Calculated properties

r2SCAN run on Ag2CuSnTe4 (Fmm2) finished: calculated band gap = 0.00 eV
AM05 run on NiAu2CuSn4 (C2/m) finished: calculated band gap = 0.00 eV
LDA run on CoNiCl6 (P-31m), uniaxial strain ε = +2% along [0001] finished: calculated band gap = 0.00 eV
PBEsol run on delafossite LaCuO2 (R-3m), (11-20) biaxial strain, ε = +3% finished: calculated band gap = 2.42 eV
r2SCAN+D3(BJ) run on Ti3Se5Te (R3), in the Hf3Se5Te lattice finished: calculated band gap = 0.15 eV
HSE06+D3(BJ) run on As2SSe2 (C2/m), at a pressure of 2 GPa finished: calculated band gap = 1.10 eV; vs observed: As2SSe2 (amorphous) at ambient pressure: optical gap 1.94 eV
rev-vdW-DF2 run on SO2 (P42/mnm) finished: calculated band gap = 0.00 eV
HISS run on UPd2Sn3 (P6/mmm) (remark: not the ground state) finished: calculated band gap = 0.00 eV
TASK run on C4H12Br4FeAs (F-43m) finished: calculated band gap = 2.38 eV
M06-SX run on Sr2Ta2O7 (Cmc21), (001) biaxial strain, ε_∥ = +3%, ε_⊥ = 0 finished: calculated band gap = 4.87 eV; vs observed: unstrained Sr2Ta2O7 (Cmcm): band gap 4.6 eV
HISS run on Zn2MnPN4 (Amm2) finished: calculated band gap = 1.59 eV
PBEsol+DMFT run on La4NbSe2S (Fmmm) finished: calculated band gap = 0.00 eV
PBEsol run on chalcopyrite CdSnP2 (I-42d), (100) biaxial strain, ε = -2% finished: calculated band gap = 0.39 eV; vs observed: unstrained CdSnP2 (chalcopyrite, I-42d): band gap 1.17 eV (298 K, direct)
HSE06 run on KAlSe2 (I4/mcm), -1.2% biaxial strain in the (001) plane finished: calculated band gap = 3.95 eV
HSE06 run on RbMg4Sb3 (P4/mmm), [001] axis strained by +1%, remaining dimensions unchanged finished: calculated band gap = 1.40 eV
DSH run on SiI3At (Pmn21) finished: calculated band gap = 4.43 eV